Simulation summary

At the WC level, a (010)-oriented surface of orthorhombic GeNi (5.1 Å film) (remark: doubtful: it includes the strain energy of another functional's geometry) shows an E_surf of 1.8 J/m².
According to optB88-vdW, a neutral Sr monovacancy in Au₂O₄Sr (I4₁/a, No. 88) (28-atom cell, from the pure elements) (remark: doubtful: it includes the strain energy of another functional's geometry) has a ΔE_f of 10.8 eV.
According to PBE, a slab model of the (110) surface of CsI (about 11 Å thick, with Rb for the outermost Cs) has a conduction band minimum below the vacuum level of 1.9 eV.
At the optB86b-vdW level, a (11-20)-oriented surface of CMoTi (P3m1, No. 156) (7.5 Å film) shows a DOS near E_F (about ±0.2 eV) of 0.770 states/eV per atom.
According to MACE-MPA-0 (machine-learned potential), AgAlCo (I4mm, No. 107) has an E_f of -0.1 eV per atom.
According to r2SCAN, the (010) surface of marcasite-type RuAs2 (Pnnm) (9.3 Å film) has an E_surf of 1.4 J/m².
According to PET-OMat-S (machine-learned potential), AsGa₄PSb₂ (P-42m, No. 111) has a modulus of rigidity (Hill average) of 34.37 GPa, an aggregate Young's modulus Y (VRH) of 84.74 GPa, a highest phonon frequency at q = 0 for the cell used in the calculation of 296.8 cm-1 and a mixing energy relative to Ga₄As₃P and Ga₄Sb₃P in the P-43m structure of 17.32 meV per atom.
At the LDA level, a 2D sheet of Bi₂GeTe₄ (R3m, No. 160) (2 layers) (remark: doubtful) shows a vacuum work function of 5.6 eV.
At the PBEsol level, the (10-10) surface of AuZnGa (P-62m) (6.3 Å film) shows an E_surf of 0.9 J/m².
At the r²SCAN+D3(BJ)-ATM level, the (110) surface of LaIrP (I41md) (5.8 Å film) shows a vacuum work function of 3.1 eV.
According to PBEsol, a (100)-oriented surface of O₂Sn (I4/m, No. 87) (16.0 Å film) has an ionization potential of 7.2 eV. In the lab, O2Sn (P42/mnm) shows an ionisation energy of 7.9 eV.
At the LDA+U level, a (111)-oriented surface of cuprite (Cu₂O) (9.8 Å film) shows an ionization potential of 5.4 eV. When it is measured, the ionisation energy is 5.54 eV (cuprite, simple cubic, (111) face, 300 K, photoemission with 6 eV laser light).
At the rev-vdW-DF2 level, an As dopant on a Te site in cinnabar-phase CdTe (1 in 12) (remark: doubtful: it includes the strain energy of another functional's geometry) shows an energy of substitution of 1.1 eV.
At the r2SCAN level, a (100)-oriented surface of As₃BIn₂ (Imm2, No. 44) (5.9 Å film) shows a conduction band minimum below the vacuum level of 4.4 eV.
At the PBEsol level, the (11-20) surface of RhCo (P-6m2) (7.9 Å film) (remark: doubtful) shows a DOS near E_F (about ±0.2 eV) of 1.543 states/eV per atom.
At the PBE level, a neutral native Ta interstitial in M'-O₄TaY (24-atom cell) shows a total spin magnetic moment of the cell of 1 μB and a maximum atom-resolved spin moment of 0.356 μB.
According to PBE, a Pb dopant on a Sr site in HfO₆Sr₂Ti (I4/m, No. 87) (1 in 6) has an energy of substitution of 4.2 eV.
According to LDA, a (010)-oriented surface of Mg₅O₆Zn (Cmmm, No. 65) (12.7 Å film) has a calculated smallest valence-to-conduction band gap at the same k-point of 3.620 eV.
According to PET-OMAD-S (machine-learned potential), a neutral Nb monovacancy in A15 GeNb₃ (32-atom cell, Nb-rich) has a ΔE_f of 2.0 eV.
At the PBEsol level, ZrTiSi4 (Amm2) shows a unit cell dimension a of 3.605 Å, a b-axis lattice constant of 3.592 Å, a cell length c of 14.02 Å, a calculated density of 4.600 g/cm3, an average distance from each atom to its closest neighbor of 2.526 Å and a shortest interatomic contact of 2.400 Å.
At the PBE level, CSi (P-6m2, No. 187) shows a unit cell dimension a of 3.089 Å, a cell length c of 5.382 Å, a calculated density of 2.995 g/cm3, an average distance from each atom to its closest neighbor of 1.769 Å and a shortest interatomic contact of 1.629 Å. When CSi (phase not stated) is measured, the density is 3.21 g/cm³ (pore-free).
According to PET-OMat-S (machine-learned potential), a (10-11)-oriented surface of Al (R-3m, No. 166) (5.8 Å film) has an E_surf of 0.7 J/m². Experimentally, Al (Fm-3m) has a mean surface energy of 1.08 J/m² (polycrystal).
At the r2SCAN level, the (001) surface of Na2Be2O3 (P21/c) (7.4 Å film) shows an E_surf of 0.9 J/m².
According to r2SCAN, a (100)-oriented surface of Ge₃LaRh (I4mm, No. 107) (8.9 Å film) has a vacuum work function of 4.1 eV.
At the vdW-DF-C09 level, GeSiSn (C2, No. 5) shows an average volume per atom of 26 Å³ per atom.
At the PBE level, a (001)-oriented surface of B20 GeRh (7.3 Å film) shows a DOS near E_F (about ±0.2 eV) of 0.599 states/eV per atom.
At the PBE level, BaHf₂O₆Sr (Fm-3m, No. 225) shows a conduction-band effective mass of 0.48 m0.
At the rev-vdW-DF2 level, a (010)-oriented surface of N₃Ti₂Zr (Immm, No. 71) (8.8 Å film) shows a DOS near E_F (about ±0.2 eV) of 0.494 states/eV per atom.
At the PBE level, a neutral O interstitial in WVS2Se2 (P3m1) (24-atom cell, from the pure elements) (remark: doubtful: it includes the strain energy of another functional's geometry) shows a ΔE_f of 0.1 eV.
According to AM05, In substituting for Si (site 1 of 5) in Ge7Si5 (P3m1) (1 in 15) (remark: doubtful: it includes the strain energy of another functional's geometry) has an energy of substitution of 0.9 eV.
According to PET-OMat-S (machine-learned potential), Al₂As₃Ga₂Sb (R3m, No. 160) has an E_f of -0.3 eV per atom.
At the HSE06 level, the (11-20) surface of MgZnO2 (R3m) (8.2 Å film) shows a calculated E_g of 3.4 eV. As measured, Mg0.5Zn0.5O (alloy) has a band gap of 4.5 eV (film, metastable solid solution).